Q: What does LDA give for AuInB2C2 (No. 164)?
A: The electronic DOS in a window of about ±0.2 eV centered on the Fermi energy is 0.360 states/eV per atom.

Q: What does PET-OMAD-S (machine-learned potential) give for indium(II) sulfide (InS) (No. 194) (input structure in space group P63/mmc) (remark: doubtful: it includes the strain energy of another functional's geometry)?
A: The formation energy from the elements is -0.53 eV/atom.
In the lab, InS (Pnnm) shows a formation enthalpy of -138.1 kJ/mol, or -0.7157 eV/atom (298.15 K).

Q: What does PBE+U give for TaNb2VO10 (Pm) (at 8 GPa)?
A: The electron effective mass is 1.46 m₀.

Q: What does PBE give for beta-disilver telluride (under +1.5% shear between [010] and [100])?
A: The energy difference ΔE with respect to the unstrained lattice is 0.254 meV per atom and the shear stress τ is 0.233 GPa.

Task: estimate the LDA result for hexagonal boron nitride (uniaxial [1-100] strain of -1.6%).
Answer: calculated min. direct gap 3.477 eV
Experimentally, BN (hexagonal (layered), P63/mmc) has a smallest direct gap of 6.42 eV (film, 300 K, photocurrent excitation spectroscopy).

Task: estimate the Tersoff (force field) result for SiGe (No. 51) (biaxial ε∥ = +3%, (010) plane).
Answer: energy difference ΔE with respect to the unstrained lattice 21.35 meV per atom and direction-averaged in-plane stress σip (positive for tension) 5.113 GPa

Task: estimate the WC result for CdBeNCl (No. 156) (at 5 gigapascals).
Answer: mean atomic volume 15.8 Å³ per atom

Q: What does SevenNet-0 (machine-learned potential) give for Ga2In3P3As2 (No. 160) (at 2 gigapascals) (remark: without LO-TO splitting)?
A: The top zone-centre optical mode is 333 cm⁻¹.

Q: What does GFN1-xTB (tight binding) give for Mo4SSe7 (Pm) (-1.2% uniaxial strain along [100]) (remark: doubtful: it relaxed to a cell whose proportions differ from the given one's by over 8%)?
A: The hole eff. mass (directional harmonic avg.) is 1.267 m₀, the energy difference ΔE with respect to the unstrained lattice is 1.099 meV per atom and the uniaxial stress (+ tensile, − compressive) is -1.489 GPa.

Q: What does PBEsol give for Ga3Mn6MgAs3 (No. 187) (remark: doubtful: it includes the strain energy of another functional's geometry)?
A: The formation energy from the elements is -0.20 eV/atom.

Task: estimate the r²SCAN result for Al2GeSiO7 (Cm) (+1% biaxial strain in the (001) plane, other dimensions held) (remark: doubtful).
Answer: hole eff. mass (directional harmonic avg.) 2.733 m₀

Q: What does PBE give for HgCaMg2O4 (No. 160)?
A: The formation energy from the elements is -2.02 eV/atom.

Q: What does PBE give for CdMgS2 (No. 160) (biaxial ε∥ = -3%, (10-10) plane)?
A: The energy difference ΔE with respect to the unstrained lattice is 10.94 meV per atom and the direction-averaged in-plane stress σip (positive for tension) is -2.308 GPa.

Q: What does PET-OMAD-S+D3(BJ) (machine-learned potential) give for Al4TeSeS2 (No. 156)?
A: The mean atomic volume is 23.1 Å³ per atom.

Task: estimate the PBE result for NiCo7Fe8 (No. 123) (biaxial ε∥ = +1%, (001) plane).
Answer: total magnetic moment per atom 2.24 μB/atom

Task: estimate the PET-OMat-S (machine-learned potential) result for ReW3S4Te4 (No. 6) (remark: doubtful: it includes the strain energy of another functional's geometry).
Answer: formation energy from the elements -0.28 eV/atom

Task: estimate the r2SCAN+rVV10 result for InScSe2Te (No. 160) (remark: without LO-TO splitting).
Answer: top zone-centre optical mode 265 cm⁻¹

Q: What does MACE-MPA-0 (machine-learned potential) give for Al4Te2SeS (No. 6)?
A: The bulk elastic modulus is 31 GPa.

Task: estimate the PET-MAD-S 1.6 (machine-learned potential) result for fluorite-type Sn2Pt.
Answer: bulk elastic modulus 78 GPa

Task: estimate the PBEsol result for TaZrPb2O6 (No. 225) (in the unit cell of Pb2TaTiO6).
Answer: N(EF) 0.391 states/eV per atom

Q: What does r2SCAN+SOC give for gallium monophosphide (GaP) (No. 107) (at 1.5 gigapascals)?
A: The N(EF) is 0.365 states/eV per atom and the average Fermi velocity is 8.257 10⁵ m/s.

Q: What does MACE-MPA-0 (machine-learned potential) give for Nb2ZrPb3O9 (No. 6)?
A: The mean atomic volume is 14.6 Å³ per atom.

Task: estimate the PBE+D3(BJ) result for bismuth triselenide (Bi2Se3) (No. 62) (biaxial ε∥ = +2%, (100) plane).
Answer: mean atomic volume 28.1 Å³ per atom
When unstrained Bi2Se3 (Pnma) is measured, the volume is 28.11 Å³/atom (diffraction).

Q: What does GFN1-xTB (tight binding) give for GeBi2Te4 (R-3m) (at 8 GPa)?
A: The mean atomic volume is 25.8 Å³ per atom.
In experiments on GeBi2Te4 (R-3m) at ambient pressure, the volume is 29.61 Å³/atom (diffraction).